- Ba2SiSb6 (space group C2/c): r²SCAN volume 38 Å³/atom
- tetragonal Ba2F7Mn (space group I4cm, tetragonal): r²SCAN+U volume 16 Å³/atom
- orthorhombic Fe2O5SiSr (space group P212121, orthorhombic): r²SCAN+U volume 13 Å³/atom
- orthorhombic AsCrFMn (space group Pmmn, orthorhombic): r²SCAN+rVV10 volume 14 Å³/atom
- tetragonal Cu3Ru2 (space group I4/mmm, tetragonal): r²SCAN volume 12 Å³/atom
- orthorhombic dimagnesium silicate (space group Cmmm, orthorhombic): r²SCAN volume 10 Å³/atom; vs experiment: Mg2SiO4 (Pnma): volume = 10.37 Å³/atom (diffraction)
- monoclinic BaS6Sb2Sn (space group C2/c, monoclinic): r²SCAN volume 32 Å³/atom
- monoclinic CuHfNiO4 (space group P2/c, monoclinic): r²SCAN+U volume 11 Å³/atom